CsAs (space group Cmcm, orthorhombic) by DFT-LDA => cell volume per atom 35.2 Å3/atom; vs experiment: CsAs (P-62m): volume 37.44 Å³/atom (diffraction)
LaIrPt (space group Imma, orthorhombic) by GGA-PBEsol => cell volume per atom 18.9 Å3/atom
Ag2CuSbTe4 (space group I-42m), +2% uniaxial strain along [100] by r²SCAN+rVV10 => cell volume per atom 30.8 Å3/atom
Hf3Zr2SSe9 (space group P3m1) by rVV10 => cell volume per atom 25.6 Å3/atom
GaAlNAs (space group R3m, rhombohedral) by HISS => cell volume per atom 16.0 Å3/atom
Mo4MgGeC2 (space group P-6m2, hexagonal) by PET-MAD-S 1.6 (machine-learned potential) => cell volume per atom 13.9 Å3/atom
CdSbP (space group P3m1, trigonal) by sX-LDA => cell volume per atom 22.5 Å3/atom
Zr3RhGa3Ge2 (space group P-62m, hexagonal) by GGA-PBEsol => cell volume per atom 16.9 Å3/atom
InAl3P4 (space group I4/mmm) by r2SCAN meta-GGA => cell volume per atom 17.3 Å3/atom
YAlSe3 (space group R3m) by optB86b-vdW => cell volume per atom 24.6 Å3/atom
Mg2CdZn2Te5 (space group R3m, rhombohedral) by HSE06 hybrid DFT => cell volume per atom 32.1 Å3/atom
BaSrCdF6 (space group Imm2) by GGA-PBEsol => cell volume per atom 16.0 Å3/atom
Hf2ZnN (space group R-3m, rhombohedral) by PET-OMat-S (machine-learned potential) => cell volume per atom 15.6 Å3/atom
MgCd4S2Se3 (space group R3m, rhombohedral) by GGA-PBEsol => cell volume per atom 26.3 Å3/atom
Cs2CdSeS (space group Ima2, orthorhombic) by LC-ωPBE+SOC => cell volume per atom 36.3 Å3/atom
Na3AuSe2 (space group R-3c) by PET-OMat-S (machine-learned potential) => cell volume per atom 26.8 Å3/atom
yttrium fluoroselenide (space group P4/nmm, tetragonal) by SevenNet-l3i5 (machine-learned potential) => cell volume per atom 21.0 Å3/atom; vs experiment: YSeF (Pnma): volume 21.28 Å³/atom (diffraction)
Nb3CuAu2Zn6 (space group Cmmm), -1.2% uniaxial strain along [010] by vdW-DF2 => cell volume per atom 17.2 Å3/atom
lanthanum oxide (space group R-3, rhombohedral) by r2SCAN meta-GGA => cell volume per atom 18.8 Å3/atom; vs experiment: La2O3 (Ia-3): volume 18.62 Å³/atom (diffraction)
Cd2GeSiAs3P (space group P1, triclinic) by PET-OMAD-S (machine-learned potential) => cell volume per atom 23.6 Å3/atom
Ga3AlN4 (space group R3m), +1.6% uniaxial strain along [11-20] by GGA-PBEsol => cell volume per atom 11.2 Å3/atom
Hf2SnPtSe8 (space group P2/m, monoclinic), uniaxial strain ε = -1.2% along [100] by HSE06+D3(BJ) => cell volume per atom 23.2 Å3/atom
SrYNO (space group P4/mmm, tetragonal) by WC => cell volume per atom 15.5 Å3/atom
Ta2CrMn2Fe (space group C2/m) by r2SCAN meta-GGA (remark: doubtful) => cell volume per atom 13.7 Å3/atom